DFT results

Crystal	Space group	System	Functional	Volume [Å³/atom]	measured
YBi2SbTe6	R-3m	-	r2SCAN+rVV10	34.4	-
CO$_2$	P4$_2$/mnm	-	optB86b-vdW	14.5	CO2 (Pa-3): volume = 14.82 Å³/atom (150 K, diffraction)
Cr$_6$Al$_{13}$Li$_9$O$_{30}$	P2/m	-	r2SCAN+U	9.1	-
CaMgGe2	C2/m	-	DFT-r2SCAN	24.6	-
Bi$_2$GeSe$_5$	Pm	-	r2SCAN+rVV10	28.7	-
CuAl₂SbO₆	#146	-	r2SCAN+rVV10	9.8	-
TiAl$_2$Te$_5$	P-1	-	r2SCAN+rVV10	32.1	-
Ru$_2$NdO$_5$	Pnma	-	DFT-r2SCAN	11.5	-
Ni$_2$Mg$_5$NaO$_8$	C2/m	-	r2SCAN+U	9.3	-
P$_3$O$_6$F$_3$	R3m	-	r2SCAN+rVV10	13.9	-
CuMn$_4$Li$_3$P$_4$	Pccm	-	DFT-r2SCAN	15.8	-
Nb3Mn3GaGe2	P-62m	-	DFT (LDA)	13.8	-
Ni2Sb2Te5	R-3m	-	r2SCAN+rVV10	25.7	-
ZrTiO3	Pca21	-	r2SCAN+U	11.8	-
Ag2Cu4O4(SeO3)	P-1	-	r2SCAN+rVV10	12.3	-
IrTiInO$_5$	Cc	-	r2SCAN+U	11.6	-
Mo$_2$InFeNi$_2$O$_8$	Pmma	-	r2SCAN+U	11.6	-
TaN$_2$	C2/m	-	DFT-r2SCAN	13.6	-
Pd$_2$NiF$_6$	P2$_1$/c	-	r2SCAN+U	12.9	-
SiO$_2$	I-42d	-	DFT-r2SCAN	16.9	SiO2 (P3221): volume = 12.55 Å³/atom (diffraction)
Mg2ScV3N6	C2/m	-	DFT-r2SCAN	9.4	-
SrAuGe	I41md	-	DFT-r2SCAN	25.1	-
PtRh$_5$Co$_4$	P-3m1	-	DFT-r2SCAN	12.9	-
BaAgCuSiSe4	I-4	-	r2SCAN+rVV10	24.6	-
CuIrO2	Cm	no spin	DFT-r2SCAN	11.3	-
TiGa$_2$BaO$_6$	P3m1	-	DFT-r2SCAN	11.9	-
SnTeS$_4$	P-3m1	-	r2SCAN+rVV10	23.8	-
Sn$_3$As$_8$	I2$_1$3	-	DFT-r2SCAN	32.2	-
NbLaO$_3$	P2$_1$	-	r2SCAN+rVV10	14.0	-
TiGaSbO$_6$	Fdd2	-	r2SCAN+rVV10	11.8	-
CsTlGe2Te3	P213	-	r2SCAN+rVV10	37.9	-
TaWS4	Pmma	no spin	r2SCAN+rVV10	18.8	-